Relaxed structures from a DFT study of interstitial Pd in SrTiO3 (Pm-3m)

They can include metastable forms and reference structures, such as a clean host or a free molecule. Learned potentials proposed many of the starting structures, and made any amorphous part.

A periodic cell (O78PdSr26Ti26, charge +4, atomic moments summing to 1.8 μB), relaxed in r2SCAN with forces of up to 0.17 eV/Å left:
131
Lattice="11.72 3.9067 0 0 11.72 -3.9067 3.9067 0 11.72" pbc="T T T"
O 0 5.949 -1.983
O 2.022 7.814 -1.955
O 5.852 7.809 -1.953
O 7.803 9.745 -1.973
Ti 5.861 9.767 -1.956
Ti 9.722 9.79 -1.983
O 1.929 11.713 -1.973
O 5.87 11.724 -1.955
O 9.698 11.719 -1.954
Ti 1.996 9.744 -1.927
O 3.918 9.788 -1.937
Ti 9.73 13.648 -1.923
O 11.72 13.585 -1.925
O 7.8 13.696 -1.941
O 1.999 1.949 -0.003
Sr 3.898 3.927 0
Sr 7.82 3.886 0.001
O 1.991 5.935 0.002
O 5.863 5.861 0.001
O 9.724 5.864 0.003
Pd 11.721 5.866 0.002
Sr 3.914 7.817 0.009
Sr 7.817 7.841 0.002
Sr 11.717 8.425 -0.002
O 1.962 9.76 0.006
O 5.872 9.769 0.002
O 9.727 9.837 0.002
Sr 3.927 11.701 0.011
Sr 7.805 11.715 0.008
Sr 11.715 11.816 0.004
O 9.753 13.67 0.003
Ti 5.878 1.95 1.941
O 1.934 3.916 1.926
O 5.853 3.907 1.947
O 9.787 3.899 1.934
O 9.784 7.826 1.939
Ti 5.853 9.761 1.946
O 11.716 13.67 1.943
Ti 2.031 1.956 2.022
O 3.902 1.952 1.951
Ti 1.981 5.894 1.984
O 3.913 5.863 1.961
Ti 5.841 5.856 1.952
O 7.815 5.861 1.955
Ti 9.691 5.861 2.036
O 11.72 5.863 2.004
O 1.987 7.833 1.991
O 5.86 7.812 1.956
Ti 1.954 9.775 1.961
O 3.91 9.788 1.963
O 7.808 9.769 1.966
Ti 9.727 9.799 1.988
O 11.721 9.856 1.98
O 5.864 11.723 1.957
O 9.731 11.74 1.98
Ti 9.753 13.684 1.97
O 1.966 1.958 3.903
O 5.843 1.955 3.906
Sr 3.926 3.922 3.919
Sr 7.797 3.894 3.923
Sr 11.716 3.888 3.896
O 1.97 5.838 3.906
O 5.866 5.842 3.902
O 9.762 5.86 3.905
Sr 3.918 7.815 3.917
Sr 7.808 7.819 3.915
Sr 11.715 7.84 3.892
O 5.868 9.764 3.903
O 9.759 9.769 3.909
Sr 3.911 11.693 3.919
Sr 7.818 11.715 3.898
Sr 11.707 11.718 3.895
O 9.76 13.693 3.91
O 13.655 13.696 3.906
Ti 5.852 1.946 5.829
Ti 5.873 5.852 5.843
O 11.725 5.864 5.845
O 5.896 7.794 5.832
O 3.905 9.676 5.83
Ti 5.898 9.737 5.824
O 7.819 9.764 5.846
O 13.637 11.7 5.822
Ti 13.644 13.64 5.827
O 3.901 1.949 5.874
O 7.802 1.977 5.861
O 5.848 3.903 5.864
O 9.778 3.911 5.855
O 13.669 3.914 5.855
O 7.824 5.836 5.861
O 3.91 5.864 5.87
Ti 9.774 5.866 5.893
Ti 13.674 5.859 5.857
O 9.762 7.81 5.855
O 13.678 7.806 5.864
O 11.716 9.743 5.85
Ti 9.775 9.772 5.864
Ti 13.673 9.757 5.851
O 5.841 11.707 5.874
O 9.765 11.722 5.855
Ti 9.781 13.679 5.861
O 11.712 13.672 5.851
O 5.861 1.953 7.815
Sr 3.91 3.925 7.822
Sr 7.826 3.92 7.796
Sr 11.701 3.892 7.8
O 5.873 5.865 7.809
O 9.785 5.857 7.815
O 13.662 5.855 7.816
Sr 3.909 7.72 7.808
Sr 7.822 7.819 7.803
Sr 11.7 7.83 7.8
O 5.9 9.696 7.81
O 9.755 9.765 7.809
O 13.664 9.773 7.806
Sr 3.908 11.102 7.811
Sr 7.809 11.693 7.809
Sr 11.712 11.719 7.801
O 13.633 13.599 7.809
O 3.906 1.95 9.719
Ti 5.932 1.956 9.685
Ti 5.896 5.888 9.735
Ti 13.596 5.857 9.696
O 7.81 1.953 9.762
O 5.84 3.914 9.785
O 9.773 3.907 9.774
O 13.695 3.896 9.794
O 7.826 5.836 9.754
Ti 9.748 5.862 9.782
O 11.725 5.859 9.771
O 13.697 7.819 9.784
O 9.763 1.952 11.718

A periodic cell (O78PdSr26Ti26), relaxed in r2SCAN:
131
Lattice="11.72 3.9067 0 0 11.72 -3.9067 3.9067 0 11.72" pbc="T T T"
O 2.023 7.816 -1.969
O 3.921 9.802 -2.004
Ti 5.868 9.765 -1.958
Ti 9.736 9.789 -1.979
O 1.926 11.711 -1.975
O 5.892 11.719 -1.96
O 7.805 13.701 -2.036
O 5.827 7.817 -1.948
Ti 2.002 9.738 -1.933
O 7.799 9.734 -1.913
O 9.693 11.719 -1.939
Ti 9.728 13.646 -1.925
O 11.725 13.593 -1.889
O 2.416 1.946 -0.001
O 5.732 1.943 -0.003
Pd 0.229 1.951 -0.002
Sr 7.782 3.853 -0.005
Sr 3.947 3.962 0.001
O 5.962 5.867 0.003
O 9.174 5.868 0
O 1.928 5.975 0.009
Sr 3.933 7.797 0.002
Sr 7.783 7.876 0
Sr 11.702 8.397 0.001
O 2.043 9.738 0
O 5.805 9.777 0.005
O 9.759 9.868 0.005
Sr 3.918 11.72 0.037
Sr 7.81 11.724 0.021
Sr 11.724 11.802 0.003
O 9.689 13.683 -0.013
Ti 9.793 5.864 1.843
O 11.736 13.666 1.838
O 1.946 3.911 1.897
O 5.838 3.902 1.949
O 9.801 3.892 1.868
O 3.907 5.869 1.878
Ti 5.918 5.858 1.945
O 9.788 7.825 1.885
O 7.808 9.767 1.921
Ti 5.861 1.95 1.974
Ti 2.037 1.953 1.984
Ti 2.017 5.886 1.972
O 1.984 7.835 2.031
O 5.854 7.818 1.963
Ti 1.952 9.777 1.96
O 3.912 9.79 2.032
Ti 5.849 9.77 1.956
Ti 9.743 9.804 1.979
O 11.719 9.834 2.018
O 5.879 11.722 1.964
O 9.743 11.742 1.983
Ti 9.771 13.696 1.983
O 11.704 5.864 2.059
O 3.941 1.931 2.167
O 7.781 5.85 2.163
O 5.99 1.948 3.924
O 1.922 1.974 3.914
Sr 3.926 3.896 3.93
Sr 7.831 3.915 3.903
Sr 11.728 3.929 3.882
O 2.037 5.803 3.907
O 5.717 5.846 3.922
O 9.798 5.858 3.898
Sr 3.93 7.807 3.908
Sr 7.847 7.794 3.887
Sr 11.737 7.8 3.871
O 5.919 9.771 3.91
O 9.708 9.751 3.901
Sr 3.909 11.728 3.947
Sr 7.818 11.717 3.899
Sr 11.72 11.711 3.892
O 9.919 13.692 3.894
O 13.579 13.735 3.911
O 1.952 0.002 5.833
O 3.924 1.945 5.809
Ti 5.877 5.847 5.827
O 7.797 5.839 5.772
Ti 9.782 5.865 5.8
O 5.886 7.796 5.839
O 3.903 9.699 5.79
Ti 5.908 9.732 5.83
O 11.717 9.746 5.788
Ti 13.692 9.742 5.849
O 9.769 11.716 5.845
O 13.641 11.696 5.779
Ti 13.643 13.628 5.834
Ti 5.872 1.955 5.878
O 5.849 3.905 5.866
O 9.783 3.91 5.851
O 11.716 5.87 5.905
Ti 13.686 5.855 5.907
O 9.754 7.814 5.851
O 13.682 7.811 5.885
O 7.82 9.767 5.897
Ti 9.799 9.758 5.858
O 5.85 11.714 5.889
Ti 9.772 13.674 5.857
O 11.713 13.662 5.947
O 7.837 1.976 5.954
O 3.895 5.869 5.965
O 5.826 1.957 7.812
Sr 3.919 3.89 7.848
Sr 7.84 3.931 7.789
Sr 11.734 3.937 7.807
O 13.706 5.841 7.81
O 5.931 5.853 7.821
O 9.646 5.863 7.793
Sr 3.925 7.719 7.81
Sr 7.839 7.799 7.789
Sr 11.736 7.789 7.801
O 5.858 9.688 7.808
O 9.82 9.762 7.805
O 13.591 9.788 7.815
Sr 3.879 11.135 7.813
Sr 7.842 11.665 7.811
Sr 11.719 11.718 7.804
O 13.695 13.533 7.803
O 7.849 1.959 9.548
O 11.694 5.875 9.56
O 3.893 1.948 9.66
O 3.897 5.94 9.706
Ti 5.93 5.877 9.738
Ti 9.827 5.862 9.728
Ti 5.95 1.951 9.764
O 5.836 3.911 9.815
O 9.775 3.903 9.774
O 7.818 5.831 9.837
O 13.707 7.827 9.822
O 13.691 3.894 9.854
Ti 13.701 5.851 9.874

A periodic cell (O78PdSr26Ti26, charge +3, atomic moments summing to 0.9 μB), relaxed in r2SCAN:
131
Lattice="11.72 3.9067 0 0 11.72 -3.9067 3.9067 0 11.72" pbc="T T T"
O 0.006 5.884 -1.953
O 3.914 9.809 -1.959
Ti 9.778 9.755 -1.955
O 11.708 13.679 -1.997
O 1.973 7.816 -1.937
O 5.813 7.812 -1.937
Ti 1.962 9.701 -1.88
Ti 5.902 9.735 -1.926
O 7.831 9.707 -1.926
O 1.934 11.722 -1.906
O 5.948 11.714 -1.916
O 9.742 11.714 -1.947
Ti 9.747 13.643 -1.912
O 7.813 13.688 -1.861
O 1.935 2.006 0
Sr 3.923 3.899 0.006
Sr 7.719 3.915 0.003
Sr 11.106 3.903 -0.008
O 1.953 5.842 -0.006
O 5.863 5.851 0.002
O 9.686 5.888 -0.003
Sr 3.922 7.794 0.019
Sr 7.819 7.799 0.012
Sr 11.692 7.8 0.005
O 1.929 9.766 -0.005
O 5.873 9.756 0.008
O 9.775 9.76 0.003
Sr 3.928 11.721 -0.012
Sr 7.821 11.707 0.007
Sr 11.703 11.703 0.02
O 9.809 13.652 0.011
O 3.918 1.922 1.918
Ti 1.946 5.891 1.945
O 3.902 5.864 1.945
O 11.705 5.86 1.95
O 1.947 7.813 1.933
O 3.905 9.765 1.927
Ti 5.856 9.767 1.933
Ti 9.761 9.771 1.944
O 1.958 11.72 1.947
O 7.808 13.667 1.924
Ti 1.958 2.031 2.022
Ti 5.893 1.987 1.989
O 1.966 3.903 1.958
O 5.854 3.909 1.963
O 9.704 3.912 1.992
Ti 5.852 5.877 1.966
O 7.792 5.882 1.982
Ti 9.738 5.892 1.992
O 5.847 7.818 1.96
O 9.754 7.818 1.957
Ti 1.949 9.78 1.972
O 7.809 9.771 1.967
O 11.723 9.753 1.952
O 5.853 11.719 1.957
O 9.774 11.718 1.97
Ti 9.766 13.675 1.954
O 11.723 13.68 1.984
O 1.971 1.956 3.902
O 5.817 1.967 3.92
Sr 3.921 3.927 3.917
Sr 7.822 3.919 3.912
Sr 11.692 3.912 3.898
O 1.97 5.861 3.896
O 5.842 5.857 3.916
O 9.755 5.879 3.913
Sr 3.892 7.792 3.893
Sr 7.817 7.802 3.901
Sr 11.715 7.823 3.911
O 9.778 9.746 3.9
O 5.842 9.763 3.908
Sr 3.884 11.718 3.915
Sr 7.839 11.715 3.914
Sr 11.712 11.707 3.901
O 9.723 13.696 3.895
O 13.716 13.66 3.892
Ti 5.862 1.936 5.839
O 9.759 3.909 5.844
O 11.723 5.856 5.845
Ti 5.855 9.685 5.788
Ti 9.795 9.734 5.819
O 11.741 9.744 5.832
Ti 13.683 9.748 5.846
O 5.877 11.716 5.811
O 9.829 11.715 5.82
O 13.68 11.717 5.849
Ti 13.641 13.639 5.823
Ti 9.785 13.702 5.817
O 11.72 13.66 5.766
O 3.906 1.953 5.883
O 5.864 3.905 5.88
Ti 5.865 5.825 5.867
O 3.911 5.856 5.867
O 7.809 5.873 5.859
Ti 9.77 5.856 5.87
Ti 13.678 5.858 5.875
O 5.847 7.815 5.852
O 9.778 7.809 5.856
O 13.686 7.808 5.85
O 3.894 9.796 5.894
O 7.827 9.766 5.862
O 5.878 1.951 7.817
Sr 3.891 3.925 7.794
Sr 7.827 3.923 7.793
Sr 11.714 3.921 7.805
O 5.859 5.878 7.818
O 9.754 5.865 7.81
O 13.662 5.871 7.804
Sr 3.889 7.82 7.806
Sr 7.84 7.826 7.808
Sr 11.714 7.825 7.799
O 5.878 9.711 7.811
O 9.846 9.739 7.816
O 13.67 9.774 7.811
Pd 5.859 11.718 7.812
Sr 8.428 11.724 7.819
Sr 11.814 11.711 7.807
O 9.876 13.694 7.813
O 13.563 13.652 7.812
Ti 5.848 2.019 9.692
O 5.838 3.903 9.749
O 13.586 3.913 9.728
O 11.701 5.919 9.737
Ti 13.633 5.892 9.736
O 3.897 1.91 9.774
O 7.823 1.947 9.808
O 9.789 3.912 9.759
O 7.806 5.835 9.766
Ti 5.86 5.862 9.767
Ti 9.753 5.869 9.769
O 13.72 7.814 9.75

A periodic cell (O36PdSr12Ti12, charge +4, net moment 2 μB), relaxed in HSE06 with forces of up to 0.15 eV/Å left:
61
Lattice="3.9067 7.8133 3.9067 3.9067 3.9067 -7.8133 -3.9067 7.8133 -3.9067" pbc="T T T"
Sr 0.043 11.703 -7.852
O 2.025 5.839 -7.786
Sr 0.012 7.816 -7.823
O -1.944 9.77 -7.799
O 1.955 9.828 -7.796
O 1.978 13.659 -7.803
O 0.017 5.864 -5.853
O 1.991 7.791 -5.902
Ti -1.795 9.765 -5.945
O 3.929 5.848 -5.831
O 0.021 9.751 -5.849
Ti 1.983 9.802 -5.83
O 3.929 9.852 -5.819
O 1.938 11.716 -5.832
O 0.004 13.645 -5.848
Ti 1.895 13.652 -5.796
O 3.921 13.653 -5.846
O 1.932 15.593 -5.82
O 3.925 17.461 -5.818
Ti 1.872 5.857 -5.701
Sr -0.005 3.91 -3.893
O 1.968 5.844 -3.887
Sr -0.036 7.796 -3.864
Sr 3.938 7.813 -3.918
O 1.965 9.737 -3.906
O 5.859 9.671 -3.887
O -1.921 9.755 -3.885
Sr -0.01 11.72 -3.875
Sr 3.914 11.673 -3.892
O 1.969 13.653 -3.893
O 0.02 5.923 -1.954
O -1.974 7.788 -1.975
O 1.984 7.809 -1.969
Ti 2.017 9.748 -2.014
O 1.997 11.686 -1.974
O 5.88 11.719 -1.993
O 0.021 13.576 -1.955
Ti 1.972 13.612 -1.977
O 0.027 1.932 -1.877
O 1.914 3.883 -1.915
Ti -1.933 5.857 -1.935
Ti 1.985 5.897 -1.926
O 3.92 9.745 -1.94
Ti 5.839 9.703 -1.937
O 0.012 9.752 -1.93
O 1.916 15.625 -1.931
O -1.841 3.829 -1.842
Ti -1.84 9.757 -1.842
Pd 0.042 1.928 0.041
Sr 0.029 4.506 0.025
O 1.996 5.947 0.022
Sr -0.01 7.849 -0.01
Sr 3.924 7.768 0.008
O 1.968 9.745 0.012
Sr 0.002 11.654 0.001
O 1.996 13.553 0.018
Sr 0.035 14.988 0.034
Ti 1.825 9.739 1.824
O 1.935 3.904 1.934
Ti 1.979 5.828 1.978
O 2.063 7.836 2.063

A periodic cell (O36PdSr12Ti12, charge +3, net moment 1 μB), relaxed in HSE06 with forces of up to 0.12 eV/Å left:
61
Lattice="3.9067 7.8133 3.9067 3.9067 3.9067 -7.8133 -3.9067 7.8133 -3.9067" pbc="T T T"
Ti 1.966 9.637 -9.697
Ti 1.965 13.781 -9.709
Sr -0.03 11.74 -7.862
Sr 3.866 7.747 -7.806
O 1.908 9.788 -7.844
O 1.946 13.669 -7.837
Sr 3.88 15.67 -7.802
O 3.906 9.715 -5.965
Ti -1.99 9.884 -5.952
O 3.91 5.834 -5.886
Ti 1.938 5.854 -5.873
O 1.983 7.806 -5.903
Ti 1.946 9.805 -5.889
O 2.006 11.718 -5.875
O 5.737 11.72 -5.913
O 0 13.588 -5.868
Ti 1.942 13.667 -5.871
O 3.872 13.746 -5.871
Ti 5.803 13.659 -5.907
O 1.867 15.618 -5.864
O 3.867 17.561 -5.891
O -1.945 7.81 -5.813
O 0.005 9.774 -5.849
Sr 0.012 3.961 -3.937
O 1.991 5.849 -3.906
Pd -1.972 7.808 -3.916
Sr 0.608 7.838 -3.896
Sr 3.96 7.83 -3.909
O 5.735 9.736 -3.913
O -1.972 9.799 -3.927
O 2.045 9.787 -3.919
Sr -0.002 11.665 -3.94
Sr 3.823 11.691 -3.927
Sr 7.177 11.683 -3.94
O 1.929 13.667 -3.902
O 5.79 13.672 -3.925
Sr 3.908 15.595 -3.881
O 1.965 17.549 -3.895
O 1.903 3.898 -1.976
O -1.996 7.805 -2.019
O -0.012 9.695 -1.992
O -1.927 11.713 -1.963
O 1.894 11.716 -1.963
Ti 1.912 13.554 -2.032
O -1.937 3.904 -1.949
O -0.01 5.904 -1.943
Ti 1.988 5.863 -1.933
O 2.042 7.803 -1.919
Ti 5.84 9.715 -1.949
Ti 1.989 9.762 -1.905
O 3.874 9.808 -1.868
O 5.799 11.718 -1.93
O -0.022 13.734 -1.935
O 3.87 13.69 -1.946
O 1.985 5.82 -0.017
Sr -0.004 7.812 -0.025
Sr 3.882 7.802 0.001
O 1.888 9.796 -0.003
O 1.938 13.63 0.001
Ti 1.889 5.854 1.879
O 3.881 9.711 1.923

A periodic cell (O36PdSr12Ti12, charge +2), relaxed in HSE06 with forces of up to 0.16 eV/Å left:
61
Lattice="3.9067 7.8133 3.9067 3.9067 3.9067 -7.8133 -3.9067 7.8133 -3.9067" pbc="T T T"
Ti 1.962 9.688 -9.705
O 1.895 11.71 -9.727
Ti 1.956 13.722 -9.717
Sr -0.029 11.729 -7.872
Sr 3.868 7.747 -7.816
Sr -0.001 7.793 -7.78
O -1.921 9.76 -7.807
O 1.888 9.765 -7.837
O 1.969 13.688 -7.832
Sr 3.882 15.666 -7.817
O 3.903 9.686 -5.984
Ti 1.936 5.852 -5.875
O 3.902 5.877 -5.868
O 1.95 7.81 -5.894
Ti -1.983 9.834 -5.945
Ti 1.947 9.804 -5.891
O 2.044 11.719 -5.889
O 5.717 11.721 -5.906
O 0.005 13.556 -5.894
Ti 1.943 13.664 -5.872
Ti 5.804 13.679 -5.911
O 3.858 17.521 -5.911
O 0.015 9.815 -5.827
O 3.866 13.779 -5.844
O 1.828 15.617 -5.848
Sr 7.196 11.682 -3.953
Sr 0.01 3.96 -3.928
O 1.975 5.842 -3.907
Pd -1.969 7.807 -3.915
Sr 0.587 7.841 -3.882
Sr 3.96 7.812 -3.921
O 5.715 9.737 -3.911
O -1.991 9.807 -3.927
O 2.066 9.786 -3.919
Sr -0.005 11.668 -3.926
Sr 3.823 11.708 -3.917
O 1.905 13.649 -3.907
O 5.805 13.681 -3.923
O -1.919 3.914 -1.953
O 1.884 3.888 -1.968
O 0.004 9.692 -2.02
Ti 5.84 9.711 -1.951
O -1.91 11.703 -1.964
O 1.877 11.728 -1.963
Ti 1.919 13.615 -2.025
O 3.88 13.647 -1.963
O 1.978 15.626 -2.009
Ti 1.988 5.842 -1.933
O 0.005 5.901 -1.929
O 2.062 7.801 -1.926
Ti 1.99 9.791 -1.91
O 5.833 11.716 -1.937
O -0.038 13.737 -1.906
O 3.877 9.837 -1.846
O 2.01 5.824 -0.016
Sr -0.002 7.809 -0.044
Sr 3.881 7.806 0.019
O 1.861 9.794 -0.003
O 1.958 13.619 0.002
Ti 1.889 5.825 1.879
O 3.865 9.713 1.91

A periodic cell (O36PdSr12Ti12, charge +1, net moment 1 μB), relaxed in HSE06 with forces of up to 0.11 eV/Å left:
61
Lattice="3.9067 7.8133 3.9067 3.9067 3.9067 -7.8133 -3.9067 7.8133 -3.9067" pbc="T T T"
O 1.899 11.71 -9.798
Pd 3.918 5.846 -7.8
Sr 0.047 7.809 -7.805
O -1.902 9.766 -7.808
O 1.967 9.823 -7.805
Sr 0.033 11.7 -7.824
Sr 3.922 11.778 -7.797
O 1.999 13.679 -7.8
Sr 3.922 18.927 -7.793
Ti -1.902 9.758 -5.867
O 0.016 9.764 -5.906
O 0.01 13.651 -5.859
O 3.924 13.664 -5.899
O 0.01 5.825 -5.788
Ti 1.946 5.845 -5.811
O 1.971 7.814 -5.85
Ti 1.934 9.785 -5.804
O 3.917 9.823 -5.818
O 1.946 11.726 -5.837
O 5.92 11.703 -5.771
Ti 1.97 13.66 -5.837
O 1.929 15.59 -5.795
O 3.923 17.467 -5.835
O 3.907 5.858 -5.67
Sr 0.009 3.899 -3.859
O 1.927 5.822 -3.886
Sr -0.002 7.79 -3.88
Sr 3.938 7.814 -3.913
O 5.869 9.647 -3.898
O -1.754 9.739 -3.906
O 1.923 9.774 -3.899
Sr -0.002 11.721 -3.881
Sr 3.953 11.687 -3.895
O 2.01 13.635 -3.886
O 5.689 13.668 -3.88
Ti 2.015 5.881 -1.975
O 2.002 7.816 -1.996
O 5.907 11.681 -1.977
O 0.014 13.587 -1.966
Ti 2.019 13.63 -1.973
O -1.873 3.884 -1.894
O 1.936 3.908 -1.902
Ti -1.93 5.841 -1.936
O 0.007 5.936 -1.948
O 0.007 9.742 -1.886
Ti 5.848 9.721 -1.889
Ti -1.904 9.75 -1.912
Ti 1.986 9.755 -1.942
O 3.923 9.757 -1.93
O 1.984 11.681 -1.949
O 1.962 15.588 -1.931
Sr 0.027 4.478 0.016
O 1.976 5.949 0.012
Sr 3.919 7.78 0.045
O 1.935 9.728 0.013
Sr 0.029 11.629 0.017
O 1.971 13.579 0.022
O 3.933 9.735 1.79
O 1.918 3.894 1.888
Ti 1.948 9.745 1.947
Ti 1.978 5.84 1.976

A periodic cell (O36PdSr12Ti12), relaxed in HSE06 with forces of up to 0.19 eV/Å left:
61
Lattice="3.9067 7.8133 3.9067 3.9067 3.9067 -7.8133 -3.9067 7.8133 -3.9067" pbc="T T T"
O 2.003 7.792 -9.657
O -0.002 9.696 -9.694
Sr 0.041 11.72 -7.851
Sr -0.004 7.846 -7.82
Sr 3.904 8.365 -7.802
O 2.014 9.886 -7.825
O 1.881 13.682 -7.807
Sr 3.879 18.953 -7.794
Ti 2.003 5.842 -5.971
O 0.024 9.769 -6.047
O 3.885 13.664 -6.015
O 1.956 7.806 -5.905
Ti 2.022 13.661 -5.865
O 3.874 5.849 -5.761
O -1.947 7.793 -5.823
Ti -1.85 9.769 -5.845
Ti 1.935 9.783 -5.791
O 3.896 9.796 -5.776
O 1.934 11.726 -5.821
O 0 13.661 -5.777
O 1.929 15.596 -5.78
O 5.896 11.712 -5.726
Ti 5.93 13.646 -5.71
O -0.011 5.822 -5.645
O 2.012 5.817 -3.878
Sr 0.056 7.751 -3.891
Sr 3.937 7.791 -3.929
O 5.884 9.604 -3.893
O -1.494 9.75 -3.904
O 1.827 9.751 -3.917
Sr 3.9 11.639 -3.889
Sr 0.047 11.765 -3.885
O 2.066 13.645 -3.871
O 5.304 13.656 -3.872
Sr 0.023 3.909 -3.849
O -0.002 5.901 -2.007
Ti 2.04 5.874 -2.023
O -1.994 7.821 -2.015
O 1.973 7.815 -1.992
Ti -1.846 9.742 -1.95
O 3.909 9.743 -1.997
O 1.966 11.676 -1.957
O 5.882 11.683 -2.02
O -0.005 13.607 -1.996
Ti 2.069 13.639 -1.966
O 1.941 3.896 -1.887
Ti -1.929 5.85 -1.936
Ti 1.991 9.748 -1.855
Ti 5.83 9.72 -1.893
O 0.017 9.746 -1.748
Pd 0.239 1.933 -0.021
O 1.924 5.974 0.04
Sr 0.049 7.867 0.048
O 2.017 9.73 0.02
O 5.821 9.79 -0.003
Sr 0.054 11.625 0.047
O 1.892 13.548 0.035
Sr 3.924 7.772 0.055
O 3.902 9.744 1.836
O 1.916 3.885 1.872
Ti 1.991 5.817 1.955

A periodic cell (O36PdSr12Ti12, charge +1, net moment 1 μB), relaxed in HSE06 with forces of up to 0.17 eV/Å left:
61
Lattice="3.9067 7.8133 3.9067 3.9067 3.9067 -7.8133 -3.9067 7.8133 -3.9067" pbc="T T T"
Ti 1.949 9.726 -9.75
Ti 1.949 13.687 -9.747
O 1.904 11.713 -9.588
Sr -0.028 11.724 -7.853
Sr 3.866 7.76 -7.83
O 1.879 9.71 -7.832
O -1.912 9.813 -7.816
O 1.961 13.741 -7.819
Sr 3.878 15.662 -7.828
O 3.903 9.685 -5.989
Ti 1.938 5.854 -5.872
O 3.904 5.866 -5.887
O 1.951 7.797 -5.886
Ti 5.801 9.72 -5.914
Ti -1.975 9.796 -5.902
Ti 1.957 9.792 -5.92
O 2.039 11.706 -5.927
O 5.72 11.721 -5.905
O 0.004 13.562 -5.888
Ti 1.941 13.667 -5.871
Ti 5.804 13.699 -5.906
O 3.869 13.774 -5.852
O 3.863 17.536 -5.929
O 0.009 9.801 -5.813
O 1.835 15.629 -5.814
Sr 7.195 11.679 -3.96
Sr 0.013 3.949 -3.913
O 1.983 5.858 -3.916
Pd -1.969 7.808 -3.917
Sr 0.586 7.844 -3.876
Sr 3.969 7.808 -3.916
O 5.711 9.748 -3.906
O 2.07 9.775 -3.928
O -1.987 9.943 -3.924
Sr 0 11.674 -3.915
Sr 3.815 11.714 -3.921
O 1.914 13.596 -3.92
O 5.799 13.665 -3.916
Sr 3.905 15.611 -3.892
O 1.971 15.624 -2.153
O 1.88 3.902 -2.011
O 0.001 9.685 -2.021
O 1.876 11.711 -2.008
Ti 1.929 13.649 -1.997
O -1.913 3.902 -1.914
Ti 1.985 5.823 -1.932
O -0.002 5.917 -1.942
O 2.059 7.802 -1.929
Ti 5.828 9.729 -1.919
Ti 1.983 9.803 -1.925
O -1.907 11.719 -1.919
O 5.831 11.726 -1.948
O -0.033 13.744 -1.907
O 3.879 13.657 -1.947
O 3.878 9.838 -1.845
O 2.003 5.808 -0.017
Sr -0.001 7.817 -0.047
Sr 3.879 7.799 0.023
O 1.872 9.81 -0.003
O 1.956 13.486 -0.004
O 3.873 9.699 1.922

A periodic cell (O36PdSr12Ti12, charge +4, net moment 2 μB), relaxed in DD-RSH-CAM with forces of up to 0.13 eV/Å left:
61
Lattice="3.9067 7.8133 3.9067 3.9067 3.9067 -7.8133 -3.9067 7.8133 -3.9067" pbc="T T T"
Sr 0.052 11.7 -7.858
O 2.019 5.841 -7.787
Sr 0 7.826 -7.825
O -1.933 9.772 -7.797
O 1.967 9.817 -7.794
O 1.977 13.66 -7.805
O 1.994 7.782 -5.91
Ti -1.773 9.768 -5.935
O 3.913 13.654 -5.854
O 3.934 5.843 -5.825
O 0.018 5.866 -5.84
O 0.028 9.749 -5.849
Ti 1.983 9.8 -5.829
O 3.933 9.849 -5.826
O 1.94 11.712 -5.83
O 0.001 13.643 -5.847
Ti 1.896 13.648 -5.811
O 1.929 15.596 -5.818
O 3.931 17.465 -5.821
Ti 1.879 5.86 -5.681
Sr -0.01 3.92 -3.909
O 1.967 5.843 -3.88
Sr -0.044 7.794 -3.857
Sr 3.944 7.818 -3.918
O 1.967 9.736 -3.908
O 5.866 9.681 -3.886
O -1.917 9.75 -3.881
Sr -0.009 11.725 -3.87
Sr 3.901 11.657 -3.888
O 1.97 13.654 -3.895
O -1.96 7.78 -1.962
O 1.984 7.805 -1.968
Ti 2.005 9.744 -2.012
O 1.996 11.689 -1.979
O 5.876 11.731 -2.001
Ti 1.978 13.615 -1.986
O 0.027 1.934 -1.889
O 1.905 3.874 -1.914
Ti -1.928 5.855 -1.93
O 0.021 5.91 -1.942
Ti 1.986 5.895 -1.926
O 3.92 9.747 -1.938
Ti 5.829 9.705 -1.929
Ti -1.854 9.759 -1.855
O 0.01 9.754 -1.931
O 0.022 13.587 -1.948
O 1.906 15.636 -1.938
O -1.832 3.807 -1.834
Pd 0.044 1.933 0.042
Sr 0.033 4.493 0.031
O 1.989 5.943 0.026
Sr -0.023 7.847 -0.024
Sr 3.927 7.75 -0.008
O 1.961 9.747 0.005
Sr -0.01 11.66 -0.011
O 1.993 13.558 0.024
Sr 0.038 14.989 0.038
Ti 1.803 9.74 1.802
O 1.944 3.914 1.943
Ti 1.987 5.832 1.986
O 2.073 7.861 2.071

A periodic cell (O36PdSr12Ti12, charge +3, net moment 1 μB), relaxed in DD-RSH-CAM:
61
Lattice="3.9067 7.8133 3.9067 3.9067 3.9067 -7.8133 -3.9067 7.8133 -3.9067" pbc="T T T"
Ti 1.953 9.6 -9.694
Ti 1.956 13.82 -9.702
Sr 3.869 7.745 -7.802
Sr -0.016 7.775 -7.751
O -1.943 9.76 -7.808
O 1.918 9.772 -7.846
Sr -0.055 11.738 -7.811
O 1.943 13.688 -7.834
Sr 3.881 15.674 -7.804
Ti 1.919 5.841 -5.872
O 3.938 5.78 -5.888
O 1.998 7.795 -5.896
O 3.906 9.734 -5.948
Ti -1.995 9.849 -5.944
O 0.014 9.789 -5.859
Ti 1.95 9.807 -5.895
O 2.001 11.721 -5.887
O 5.755 11.718 -5.908
O -0.004 13.603 -5.86
Ti 1.953 13.67 -5.87
O 3.877 13.73 -5.869
Ti 5.81 13.655 -5.905
O 1.894 15.626 -5.852
O 3.894 17.597 -5.892
Sr 0.008 11.668 -3.953
Sr 0.015 3.955 -3.944
O 1.99 5.845 -3.905
Pd -1.967 7.809 -3.942
Sr 0.606 7.835 -3.904
Sr 3.954 7.843 -3.892
O 5.752 9.735 -3.909
O -1.967 9.792 -3.937
O 2.03 9.788 -3.916
Sr 3.81 11.693 -3.92
Sr 7.19 11.682 -3.935
O 1.932 13.651 -3.906
O 5.805 13.67 -3.923
O 1.897 3.901 -1.976
O -0.04 5.936 -1.957
O -1.979 7.811 -2.027
O -0.037 9.676 -1.987
O -1.949 11.719 -1.972
O 1.889 11.714 -1.962
Ti 1.907 13.584 -2.029
O 1.953 15.622 -1.976
Ti 1.994 5.858 -1.928
O 2.034 7.805 -1.929
Ti 5.834 9.726 -1.94
Ti 1.989 9.77 -1.903
O 3.877 9.799 -1.879
O 5.804 11.712 -1.938
O -0.037 13.705 -1.945
O 3.889 13.665 -1.949
O 1.963 5.831 -0.016
Sr 0.016 7.812 0.005
Sr 3.893 7.803 0.013
O 1.887 9.787 -0.003
O 1.934 13.638 -0.013
Ti 1.892 5.86 1.881
O 3.87 9.735 1.922
O 1.961 11.71 1.947
